Calculated properties

Task: estimate the r²SCAN result for a (01-12)-oriented rhombohedral ordered In0.5Al0.5F3 surface [R-3] (against: InP).
Answer: ionization energy (IE) calculated with a semilocal XC functional 11.36 eV and semi-local DFT electron affinity (EA) 5.08 eV

Q: What does rev-vdW-DF2 give for the (0001) surface of HgCl2 [P-3m1]?
A: The γ_surf is 0.10 J m-2.

Task: estimate the PBE result for the Au3Ag layer on the (111) face of gold held at 300 °C and 100 Pa (remark: counted from water less hydrogen).
Answer: ΔE(O*) 2.49 eV

Q: What does PBE with saddles give for a barrier layer of 6 nm TiN whose Σ5(210) grain boundaries are stuffed with scandium?
A: The log₁₀(tf/h) is 3.26, the E_sol(Cu) is 0.803 eV, the Em(Cu) is 0.928 eV and the specific grain-boundary energy is 1.66 J m-2.

Task: estimate the GGA-PBE result for IrAuBe2 [Fm-3m].
Answer: formation enthalpy -0.32 eV/atom

Q: What does PBEsol give for BN: monolayer hexagonal BN with 2 N removed, structure 40c8a9?
A: The relative energy (starting structure = 0) is 2.87 eV.

Q: What does r2SCAN+rVV10 give for orthorhombic TlCaI3 [Cmcm]?
A: The formation enthalpy is -1.06 eV/atom.

Q: What does ΔSCF r2SCAN give for the NV⁻ center in 3C-SiC with Sn at the cap site under (−2, −2, +2)% strain?
A: The zero-phonon transition energy is 1.205 eV.

Q: What does r2SCAN+rVV10 give for PbThBr6 [P-6]?
A: The formation enthalpy is -1.62 eV/atom.

Task: estimate the r²SCAN result for In4SnGe3O14 [R-3m].
Answer: calculated density 7.03 g/cm3 and cohesive energy (E_coh) 4.75 eV/atom

Task: estimate the a hybrid's calculation of manganese's light (HSE06 ΔSCF on r2SCAN+U's structure, scaled to measurement) result for monoclinic MgScAlO4 [P2/m].
Answer: ²E → ⁴A₂ transition energy of Mn⁴⁺ 1.95 eV

Q: What does GGA-PBE give for a (110)-oriented cubic CaScPd2 surface [Fm-3m]?
A: The WF is 3.04 eV.